We ran Stillinger-Weber (force field) on CdZn₃STe₃ (Pmm2, #25) and found that its bulk elastic modulus is 66 GPa.

We ran PET-MAD-S 1.6 (machine-learned potential) on ZnAl₂P₂I₂ (P1, #1) and found that its bulk elastic modulus is 25 GPa.

We ran SevenNet-0+D3(BJ) (machine-learned potential) on LaScBi₂O₆ (R3, #146) (remark: doubtful: the cell is unstable against strain in DFT) and found that its bulk elastic modulus is 85 GPa.

We ran r2SCAN meta-GGA on cubic Laves phase YAl₂ and found that its bulk elastic modulus is 85 GPa. In the lab, it shows a bulk modulus of 80 GPa.

We ran MACE-MPA-0 (machine-learned potential) on FeZnO₂ (P6̄m2, #187) (remark: not the ground state) and found that its bulk elastic modulus is 123 GPa.

When GeO₂ (C2/m, #12) is calculated with SevenNet-l3i5 (machine-learned potential), the bulk elastic modulus is 162 GPa. Experiment gives GeO2 (rutile type, P42/mnm) a bulk modulus of 250 GPa.

When Sc₃Y₂N₅ (I4/mmm, #139) is calculated with PET-OMAD-S (machine-learned potential), the bulk elastic modulus is 180 GPa.

When LaPdIn (P-62m) is calculated with DFT (PBE), the bulk elastic modulus is 73 GPa.

When WSiC2 (P3m1) is calculated with DFT (PBEsol), the bulk elastic modulus is 234 GPa.

We ran PET-OMAD-S (machine-learned potential) on HfTi₂NbSi₈ (Pm, #6) and found that its bulk elastic modulus is 138 GPa.

When rock-salt LuS (Fm3̄m, #225) is calculated with SevenNet-l3i5 (machine-learned potential), the bulk elastic modulus is 99 GPa.

We ran EAM (force field) on WMoAgAl₅ (P4/mmm, #123) and found that its bulk elastic modulus is 64 GPa.

When alpha-CsCl is calculated with DFT (PBE), the bulk elastic modulus is 21 GPa. As measured, CsCl (Pm-3m) has a bulk modulus of 18.2 GPa (CsCl type, 300 K, adiabatic).

We ran PET-MAD-S 1.6 (machine-learned potential) on rock-salt PbSe and found that its bulk elastic modulus is 48 GPa. As measured, it has a bulk modulus of 47.9 GPa (rock salt, 298 K, high-pressure neutron powder diffraction).

When Ti₂Ru₂AsP (P6̄, #174) is calculated with MACE-MPA-0 (machine-learned potential), the bulk elastic modulus is 205 GPa.

When AgInBi2 (Immm) is calculated with PET-OMAD-S (machine-learned potential), the bulk elastic modulus is 56 GPa.

When Y₂In₅N₇ (R3̄m, #166) is calculated with PET-MAD-S 1.6 (machine-learned potential), the bulk elastic modulus is 171 GPa.

When CdZnSSe (P3m1) (on the lattice of HgZnSSe) is calculated with PET-MAD-S 1.6 (machine-learned potential), the bulk elastic modulus is 56 GPa.

We ran SevenNet-l3i5 (machine-learned potential) on AuMn (Pm3̄m, #221) (on the lattice of VMn) and found that its bulk elastic modulus is 622 GPa.

We ran SevenNet-0 (machine-learned potential) on Fe₂Co₃Ni₃ (P4mm, #99) and found that its bulk elastic modulus is 153 GPa.

When Sc₂GaN₃ (I4/mmm, #139) (on the lattice of Sc2InN3) is calculated with DFT (PBE), the bulk elastic modulus is 126 GPa.

When W₃Al (Pm3̄n, #223) is calculated with PET-OMAD-S (machine-learned potential), the bulk elastic modulus is 247 GPa.

We ran SevenNet-0 (machine-learned potential) on YNbO4 (P-1) and found that its bulk elastic modulus is 106 GPa.

We ran DFT (PBEsol) on zinc-blende SiGe (F-43m) and found that its bulk elastic modulus is 81 GPa.

When CaIn2SbP (P63mc) is calculated with SevenNet-0 (machine-learned potential), the bulk elastic modulus is 39 GPa.

When rock-salt CrN (Fm3̄m, #225) is calculated with DFT-LDA (remark: not the ground state), the bulk elastic modulus is 325 GPa. Experimentally, it has a bulk modulus of 257 GPa (powder, 300 K, synchrotron X-ray diffraction in a large-volume press).

We ran DFT (PBE) on CsRbMnCl₄ (I4mm, #107) (spins ferromagnetic) and found that its bulk elastic modulus is 18 GPa.

We ran PET-MAD-S 1.6 (machine-learned potential) on Mg5Se4Te (I-4m2) and found that its bulk elastic modulus is 45 GPa.

When Ba2ScTaO6 (P4/mmm) is calculated with DFT-LDA, the bulk elastic modulus is 172 GPa.

We ran GFN1-xTB (tight binding) on In₆PN₅ (P31m, #157) and found that its bulk elastic modulus is 73 GPa.

We ran DFT (PBEsol) on Rb₂MgZnF₆ (P4/mmm, #123) and found that its bulk elastic modulus is 76 GPa.

We ran PET-OMAD-S (machine-learned potential) on RuCuAl (I4mm) and found that its bulk elastic modulus is 183 GPa.